DFT results

Compound; Space group; Case; Method; Remark; Result; observed
ordered Hf0.25Zr0.5Ti0.25N; #156; -; GGA-PBEsol; -; density of electronic states g(E) within roughly 0.4 eV on either side of the Fermi level 0.286 states/eV per atom; -
GaAg2Ca (100) surface; #62; 7.7 Å film; MS-B86bl; -; calculated VBM–CBM gap 0.00 eV; -
Al6NiRh3 (11-20) surface; #156; 4.1 Å film; WC; -; density of electronic states g(E) within roughly 0.2 eV on either side of the Fermi level 0.720 states/eV per atom; -
Ru2Mo (0001) surface; #194; 13.0 Å film; HSE06 hybrid DFT; -; density of electronic states g(E) within roughly 0.2 eV on either side of the Fermi level 0.764 states/eV per atom; -
Sc4Sb2PS; #10; -; HSE06 hybrid DFT; -; density of electronic states g(E) within roughly 0.4 eV on either side of the Fermi level 0.274 states/eV per atom; -
AlGa6Mg; #123; Sn substituting for Ga (Sn_Ga) (next to 8 Ga and 4 Mg), 4.17% Sn; HSE06 hybrid DFT; -; density of electronic states g(E) within roughly 0.4 eV on either side of the Fermi level 0.332 states/eV per atom; -
Cs4Cu2SbBi; #38; Hg substituting for Cu (Hg_Cu), 1 in 8; r2SCAN meta-GGA; doubtful; substitutional energy 0.01 eV; -
V3Ru; Cmcm; -; PET-MAD-S 1.6 (machine-learned potential); -; volume 13.2 Å^3/atom; -
ThCr2Si2-type Ru2BaAs2 (101) surface; -; 3.9 Å film; r2SCAN meta-GGA; -; calculated VBM–CBM gap 0.18 eV; bulk Ru2BaAs2 (I4/mmm): band gap = 0 eV (a metal, no gap)
V5BGe3; #193; Ti substituting for vanadium (Ti_V) (8-fold site), 1 in 20; WC; doubtful: it includes the strain energy of another functional's geometry; substitutional energy -0.43 eV; -
Zr3NbAl2C2; P3m1; neutral Zr-on-Nb antisite, 32-atom cell, from the pure elements; r2SCAN meta-GGA; -; ΔEf -0.42 eV; -
chalcopyrite silver gallium selenide; #122; -; WC; doubtful: it includes the strain energy of another functional's geometry; formation enthalpy -0.40 eV/atom; formation enthalpy = -239.4 kJ/mol, or -0.6203 eV/atom (298 K, EMF)
Pt2Co5Al7; P2/m; -; SevenNet-l3i5 (machine-learned potential); -; elastic Debye temperature θD 371.5 K; -
rocksalt lead telluride; -; Hf substituting for Pb (Hf_Pb), 1 in 16; GGA-PBEsol; doubtful: the moment doesn't fit the electron count, so bands are partly filled on this k-mesh; "net spin magnetization integrated over the cell 0.750 μ_B; maximum site-projected spin moment 0.110 μ_B"; -
NiTa2Ge (010) surface; #11; 3.6 Å film; r2SCAN+rVV10; -; calculated VBM–CBM gap 0.00 eV; -
Ni9Si2Sb; P4/mmm; neutral Sb vacancy, 48-atom cell, from the pure elements; GGA-PBEsol; -; ΔEf 2.21 eV; -
AgAlSTe; Cc; -; WC; -; volume 25.0 Å^3/atom; -
CuBO2; I-42d; In substituting for B, 1 in 10; DD-RSH-CAM; -; "calculated largest eigenvalue gap in the neighborhood of the Fermi level 3.872 eV; calculated electronic gap between occupied and empty levels 3.872 eV"; -
RhIn2; Fm-3m; (111) surface, 3.6 Å film; r2SCAN+SOC; doubtful; density of electronic states g(E) within roughly 0.2 eV on either side of the Fermi level 0.615 states/eV per atom; -
Mg4Zn4Te3Se5; P1; -; GGA-PBEsol; -; effective mass of electrons 0.13 m0; -
Sr2IrZn; R3m; neutral Ir vacancy, 28-atom cell; SG4; -; density of electronic states g(E) within roughly 0.4 eV on either side of the Fermi level 0.608 states/eV per atom; -
Bi2S2Se (010) surface; #71; 13.8 Å film; HSE06 hybrid DFT; -; E_vac − E_CBM 4.15 eV; -
AlIr2Mo (110) surface; #123; 6.0 Å film; rev-vdW-DF2; -; calculated VBM–CBM gap 0.00 eV; -
Zr2S3; #12; -; r2SCAN+SOC; -; density of electronic states g(E) within roughly 0.2 eV on either side of the Fermi level 0.472 states/eV per atom; -
Al4W2Sc; #139; Sn substituting for Al (Sn_Al), 1 in 16; r2SCAN meta-GGA; -; density of electronic states g(E) within roughly 0.4 eV on either side of the Fermi level 0.440 states/eV per atom; -
NiTiO3; R3c; Sb substituting for Ni, 1 in 8; r2SCAN meta-GGA; "not the ground state; doubtful: two programs disagree under PBEsol"; substitutional energy 2.84 eV; -
FeAs4 (001) surface; #12; 4.6 Å film; HSE06 hybrid DFT; -; calculated VBM–CBM gap 0.00 eV; -
CdS; R3m; (11-20) surface, 6.2 Å film; DFT-LDA; -; VBM depth below vacuum 6.21 eV; CdS (P63mc): ionisation energy = 7.21 eV
PtMo (110) surface; #51; 5.8 Å film; HSE06 hybrid DFT; doubtful: it includes the strain energy of another functional's geometry; surface energy σ 3.06 J m⁻²; -
ScBiRu2O6; R3; -; HSE12; doubtful: the average over energy may be far from the value at the Fermi level itself, and can even change the other way; density of electronic states g(E) within roughly 0.4 eV on either side of the Fermi level 0.218 states/eV per atom; -
ZnAu3Y4; #123; neutral missing Zn atom (V_Zn), 32-atom cell; r2SCAN meta-GGA; -; "average outward movement of the atoms coordinating the defect site -0.039 Å; max. displacement of host atoms 0.189 Å"; -
MgNbRuAl; F-43m; neutral Ru-on-Al antisite, 32-atom cell; SOGGA11-X; doubtful; "calculated largest eigenvalue gap in the neighborhood of the Fermi level 1.772 eV; calculated electronic gap between occupied and empty levels 1.772 eV"; -